First-principles data

compound, symmetry, case, method, remark, result, experiment
BeZnSe2, "Pna2_1, orthorhombic", pressure: 3 GPa, B1WC, -, theoretical minimum direct band gap 3.753 eV, -
Zr7Cr, "Cmmm, orthorhombic", lattice fixed to that of Ta7Cr, r2SCAN, -, theoretical bandgap energy 0.0 eV, -
Au2N2C2SO, "Pm, monoclinic", lattice fixed to that of Ag2N2C2SO, r2SCAN+D3(BJ), -, lowest optical phonon frequency at Γ (imaginary shown as negative) 59.49 cm^-1, -
Hf2V2CN2, Imm2, -, LDA, -, formation energy per atom -1.4 eV/atom, -
HfPd2Sn, "Fm-3m, cubic", lattice fixed to that of LiPd2Sn, HISS+SOC, -, DOS near EF (about ±0.2 eV) 0.254 states/eV per atom; Fermi velocity averaged over the Fermi surface 6.998 10⁵ m/s, -
LaRu2Cu2C, "P4/mmm, tetragonal", -, r2SCAN, -, DOS near EF (about ±0.2 eV) 0.790 states/eV per atom, -
LiO, P42/mnm, at 3 GPa, RS-DDH, -, theoretical minimum direct band gap 8.124 eV, "LiO (P63/mmc) at ambient pressure: optical gap 3.0 eV (powder, 295 K, UV/Vis diffuse reflectance)"
wurtzite SiC, -, -, r2SCAN, without LO-TO splitting, ω_max(Γ) 848 cm^-1, "SiC (3-layer polytype, F-43m): highest zone-centre phonon 795 cm⁻¹ (Raman)"
Cu4ZrS4, I-42m, -, r2SCAN, -, "lowest optical phonon frequency at Γ (imaginary shown as negative) 59.21 cm^-1; relative permittivity εr (electronic contribution, averaged over directions) 8.101; static refractive index n(0) averaged over directions 2.846; optical anisotropy Δn (ne − no) -0.046", -
PbZn3Se2STe, "Cm, monoclinic", -, LDA, -, lowest optical phonon frequency at Γ (imaginary shown as negative) 53.96 cm^-1, -
MgPtPd2, "P4/mmm, tetragonal", -, HSE06, -, formation energy per atom -0.6 eV/atom, -
MgZr3N, Pmmm, -, PBEsol, -, longitudinal wave velocity of the polycrystalline aggregate 5.223 km s⁻¹; transverse wave speed cT in a polycrystalline solid 2.630 km s⁻¹; elastic Debye temperature θD 331.4 K, -